First-principles data

ordered In0.25Ga0.25Al0.5P in P-4m2
functional: PBE
ΔH_f: -0.47 eV per atom

Ta3CrN4 in C2/m, at p = 10 GPa
functional: HSE06
remark: doubtful
maximum site-projected spin moment: 2.283 μ_B

ordered Cd0.5Hg0.5S in R3m
functional: PET-OMat-S (machine-learned potential)
remark: without LO-TO splitting
highest optical phonon frequency at Γ: 275 1/cm

Ge3Si2C in P3m1, -0.5% isotropic strain within the (0001) plane
functional: revPBE
density of states N(E) averaged over approximately E_F ± 0.2 eV: 0.080 states/eV per atom

CuAuSn in I4/mmm, -3% isotropic strain within the (110) plane
functional: PBE
lattice constant a: 4.201 Å
unit-cell edge length c: 12.57 Å
mass density: 11.39 g cm⁻³
average nearest-neighbor distance: 2.684 Å
shortest Cu–neighbor distance in the first coordination shell: 2.661 Å
longest Cu–X distance (X = first-shell neighbor): 3.077 Å

Ba2CaTi3O9 in Amm2
functional: PBE
ΔH_f: -3.06 eV per atom

Ge2Bi2Te5 in Cm, -2% isotropic strain within the (100) plane
functional: PBEsol
V/N: 31.5 Å^3/atom

AsSbSeTe2 in R3m
functional: PET-MAD-S 1.6+D3(BJ) (machine-learned potential)
K_0: 32 GPa

PbAg2O2 in I41/amd
functional: r2SCAN
mass density: 8.955 g cm⁻³
average nearest-neighbor distance: 2.165 Å
lattice constant a: 5.622 Å
unit-cell edge length c: 10.68 Å
avg. NN distance at the Pb site (2 neighbors): 2.453 Å

Ba3SrV2O9 in P63/mmc
functional: PBE+U
V/N: 15.7 Å^3/atom

tetragonal strontium acetylide, +3% [001] uniaxial strain, lateral dimensions fixed
functional: PBE
ΔE vs. the undeformed cell: 6.998 meV/atom
uniaxial stress σ (positive in tension): 4.270 GPa

LiBiMoO6 in Imma
functional: PET-MAD-S 1.6+D3(BJ) (machine-learned potential)
K_0: 94 GPa

rhombohedral diantimony triselenide
functional: rev-vdW-DF2
calculated band gap: 0.00 eV
experiment: Sb2Se3 (orthorhombic, Pnma): band gap 1.2 eV

ordered Ta0.5Nb0.5As0.5P0.5 in Imm2, uniaxial [010] strain of +1.6%
functional: r2SCAN
V/N: 16.7 Å^3/atom

ordered Sn0.5Ge0.25Si0.25 in R3m, +3.6% isotropic strain within the (0001) plane
functional: PBEsol
ΔE vs. the undeformed cell: 26.24 meV/atom
average in-plane stress (tensile positive): 3.722 GPa

Ga2AlAs3 in Imm2, +0.8% isotropic strain within the (001) plane
functional: GFN1-xTB (tight binding)
V/N: 23.4 Å^3/atom

CoPd3 in P63/mmc
functional: LDA
net spin moment: 0.77 μB per atom
experiment: CoPd3 (phase not stated): saturation moment per atom 0.84 μB

BaTeSe in Fmmm, +1% biaxial strain in the (010) plane, other dimensions held
functional: HSE06@PBE
calculated band gap: 1.08 eV

WC-type NbN in P-6m2
functional: WC
remark: doubtful: it includes the strain energy of another functional's geometry
energy difference ΔE vs. the rock salt (B1) structure: -164.6 meV/atom

Li2ZnTaO4 in P-6m2
functional: PBE
calculated band gap: 0.00 eV

Na5Pb2O6 in P-31m
functional: LDA
V/N: 15.5 Å^3/atom

LiF2H in R-3m
functional: PBE
remark: doubtful; without LO-TO splitting
highest optical phonon frequency at Γ: 1633 1/cm

2H-WSe2 in P63/mmc, at 6 GPa
functional: GW (G₀W₀@PBE)
calculated band gap: 0.90 eV
experiment: WSe2 (layer-type, P63/mmc) at ambient pressure: band gap 1.2 eV

ZrMoCSn in Pmm2
functional: LDA
remark: doubtful: it includes the strain energy of another functional's geometry
ΔH_f: 0.71 eV per atom

zinc-blende GaN in F-43m, on the lattice of AlN
functional: r2SCAN
calculated smallest valence-to-conduction band gap at the same k-point: 2.749 eV
experiment: unstrained GaN (F-43m): band gap 3.28 eV

MnNiP in P-62m
functional: PBEsol
V/N: 10.9 Å^3/atom

1T-HfSe2 in P-3m1
functional: optB88-vdW
V/N: 25.7 Å^3/atom

InSn in Pm-3m
functional: revPBE
remark: doubtful
energy relative to the Cmme phase: 23.49 meV/atom

dibismuth triselenide, two-dimensional crystal
functional: HSE06@PBE
calculated smallest valence-to-conduction band gap at the same k-point: 1.759 eV

CaSrZr2O6 in P4/mmm
functional: rigid-ion Morse (force field)
second-order elastic constant C44: 65.51 GPa
Poisson's ratio ν_H in the Hill approximation: 0.272
v_L (polycrystal): 8.148 km/s
v_t (polycrystal): 4.558 km/s
Debye temperature from elastic constants: 623.8 K

TaGe in I-4m2
functional: PBE
density of states N(E) averaged over approximately E_F ± 0.2 eV: 0.575 states/eV per atom

LiSbOSe in R3m
functional: WC
ΔH_f: -0.94 eV per atom